Calculated properties

MnV2O6 (No. 12), external pressure of 12 GPa by DFT (LDA) => magnetic moment 0.53 Bohr magnetons per atom
HfSiO4 (No. 5) by PBE+U => effective mass of electrons 0.67 m_0
Sb (Pm-3m) by DFT-PBE => avg. Fermi velocity vF 15.94 10⁵ m/s
MnP-type CrP (Pnma), +1.5% biaxial strain in the (001) plane by DFT (LDA) => mean atomic volume 11.7 A^3/atom; vs lab value: unstrained CrP (Pnma): volume 12.47 Å³/atom (diffraction)
Ba3Sn2 (P43212) by PBE+D3(BJ) => hole effective mass mh* harmonically averaged over directions 0.878 m_0
Ni3WO6 (No. 146) by DFT-PBEsol => mean atomic volume 9.9 A^3/atom
GaAlO3 (No. 161), biaxially strained by +1.5% in the (10-10) plane by PBE0@PBE => calculated minimum direct band gap 6.232 eV; vs lab value: GaAlO3 (alloy, R-3c): band gap 6.45 eV (film, XPS energy-loss onset)
AuAlTe2 (No. 156) by DFT-PBEsol => density of states N(E) averaged over approximately EF ± 0.2 eV 0.273 states/eV per atom, avg. Fermi velocity vF 3.215 10⁵ m/s